DFT results

rhombohedral Y₅N₃P₂ (R3̄m) was studied in PET-OMat-S (machine-learned potential), where its volume equals 17.6 Å³/atom.

monoclinic WNbVSi₆ (P2) was studied in DFT-PBE, where its volume equals 13.7 Å³/atom.

Within DFT-PBE, trigonal AuTlSeTe (P3m1) (at p = 2 GPa) is found to have a volume of 31.1 Å³/atom.

When unstrained Na3SbSe4 (I-43m) is measured, the volume is 26.38 Å³/atom (diffraction). cubic Na3SbSe4 (I-43m) (+2.4% biaxial strain in the (001) plane) was studied in SevenNet-0 (machine-learned potential), where its volume equals 27.5 Å³/atom.

Al3GaSb4 (P-43m) (+1% biaxial strain in the (001) plane) was studied in DFT-PBE, where its volume equals 30.7 Å³/atom.

Within DFT-r2SCAN, MgCd2Hg3Se6 (P3m1) is found to have a volume of 28.8 Å³/atom.

Within DFT-r2SCAN, monoclinic Ti₃IrSi₄ (Pm) is found to have a volume of 14.3 Å³/atom.

Within GFN1-xTB (tight binding), AlB3N4 (Imm2) (at 0.5 GPa) is found to have a volume of 11.1 Å³/atom.